Calculated properties

1. MgCdGe2Bi2As2 (C2): LDA formation energy 0.02 eV/atom
2. CaPtAs (P-6m2, No. 187): BLYP density of states within about 0.2 eV of the Fermi level 0.463 states/eV per atom
3. L10 ZnPt: PBEsol density of states within about 0.4 eV of the Fermi level 0.219 states/eV per atom, highest zone-centre vibration of the computed cell 205.9 cm⁻¹
4. Cu4TiTe4 (I-42m, No. 121): r2SCAN+SOC (remark: doubtful) hole mass (harmonic mean over directions) 0.890 m_e
5. ZrCo2As2 (I4/mmm, No. 139): MACE-MPA-0 (machine-learned potential) formation energy -0.46 eV/atom
6. MgCdS2 (P3m1, No. 156), uniaxially strained by -1% along [1-100]: optB86b-vdW calculated smallest direct gap 1.884 eV
7. Sr2HgI4 (R-3m, No. 166): vdW-DF2 bulk modulus 9 GPa
8. beta-InSe, +1% [11-20] uniaxial strain, lateral dimensions fixed: r2SCAN+D3(BJ) lowest optical phonon at the zone centre (negative if imaginary) 16.17 cm⁻¹
9. ScSbNi2O6 (R3, No. 146): r2SCANh (remark: not the ground state) calculated band gap 3.90 eV
10. ScCd3AlO6 (R3m, No. 160), P = 4 GPa: r2SCANh calculated smallest direct gap 1.959 eV
11. PtAl4Sn (P4/mmm): HSE12s volume 19.7 Å³/atom
12. Sn3HfO8 (C2/m, No. 12): HSE06 calculated band gap 3.77 eV
13. half-Heusler ZrPdSn, +2% (111) biaxial strain, out-of-plane dimension fixed: SCAN0 calculated smallest direct gap 2.323 eV, energy relative to the unstrained cell 16.82 meV/atom, mean in-plane stress, positive in tension 6.117 GPa
14. Mg2NiPd (Fm-3m, No. 225): r2SCAN (remark: without LO-TO splitting) highest zone-center phonon 311 cm-1
15. rock-salt MgS (Fm-3m): PET-OMAD-S+D3(BJ) (machine-learned potential) mean lattice thermal conductivity at 300 K 25.34 W/(m K), mean lattice thermal conductivity at 300 K with a single isotope of each element 26.75 W/(m K)
16. NaGaO2 (R-3m), +3% biaxial strain in the (0001) plane: r2SCAN+rVV10 volume 10.6 Å³/atom [observed: unstrained NaGaO2 (Pna21): volume 13.12 Å³/atom (diffraction)]
17. TaNb3Mo4 (Pmmm): r2SCAN density of states within about 0.2 eV of the Fermi level 0.590 states/eV per atom
18. Sc3C (P6_3/mcm, No. 193): MS-B86bl calculated band gap 0.00 eV
19. NbTi2 (Fd-3m, No. 227), in the unit cell of NbV2: r2SCAN+rVV10 density of states within about 0.2 eV of the Fermi level 1.766 states/eV per atom
20. SnPbGe2Si8 (P1, No. 1), biaxially strained by +2.4% in the (010) plane: LDA energy relative to the unstrained cell 13.05 meV/atom, mean in-plane stress, positive in tension 3.838 GPa
21. delta-TiN: r2SCAN lattice constant a 4.233 Å, density 5.420 g/cm³, mean distance to the nearest neighbour 2.116 Å, shortest distance from Ti to its first shell of neighbours 2.116 Å, longest distance from Ti to its first shell of neighbours 2.116 Å [observed: a = 4.244 Å, density 5.44 g/cm³ (NaCl type)]
22. K2Pd3Te4 (Fmmm, No. 69): PET-OMAD-S (machine-learned potential) shear modulus (Hill average) 7.47 GPa, Young's modulus (Hill average) 20.00 GPa, highest zone-centre vibration of the computed cell 224.8 cm⁻¹, Poisson's ratio (Hill average) 0.339, longitudinal speed of sound in a polycrystal 2.292 km/s, transverse speed of sound in a polycrystal 1.131 km/s
23. 3R-MoSe2, -3% [11-20] uniaxial strain, lateral dimensions fixed: M11 calculated smallest direct gap 6.308 eV [observed: unstrained MoSe2 (2H, P63/mmc): smallest direct gap 1.69 eV (single crystal, 77 K, A exciton series limit, E perpendicular to c, exciton absorption series)]
24. Ge2SiC (P3m1): PBEsol formation energy 0.44 eV/atom